Calculated properties

compound, symmetry, observed, method, result
Hf3PdRu2, #164, -, isotropic Eliashberg theory in r2SCAN, isotropic Eliashberg Tc 0.8 K
IIn2LiTe3, #8, -, DFT-r2SCAN, high-frequency dielectric constant 6.36
LiMoN2, #194, LiMoN2 (R3): formation enthalpy -390 kJ/mol (high-temperature calorimetry), "a learned potential, on a structure that the potential relaxed and DFT didn't", "volume after relaxation with a machine-learning interatomic potential instead of DFT 9.37 Å³/atom; MLFF formation energy E_form of the MLFF-optimised structure without DFT re-optimisation -0.507 eV per atom; machine-learned force field energy above the hull of competing phases (MLFF-optimised geometry, not optimised by DFT) 56 meV/atom"
CaLiSb, #62, -, DFT-r2SCAN, calculated Eg^dir 1.01 eV
As2BaGe2, #105, "density 5.37 g/cm³ (single crystal, measured density)", r2SCAN+rVV10, density ρ 5.43 g/cm^3; E_hull (compound itself excluded from the hull) -18 meV/atom; E_coh per atom 3.93 eV per atom
Po6SrTe2, #129, -, DFT-r2SCAN, density ρ 7.96 g/cm^3; E_hull (compound itself excluded from the hull) 42 meV/atom; E_coh per atom 2.58 eV per atom; total density of states (TDOS) at EF 0.35 per eV per atom
BaK2SnTe4, #121, -, r2SCAN+rVV10, calculated Kane energy parameter of the lowest vertical band-to-band transition 0.00 eV; calculated offset of the absorption edge above Eg 0.75 eV
BaHIPt, #160, -, DFT-HSE06, ΔHf -1.0 eV per atom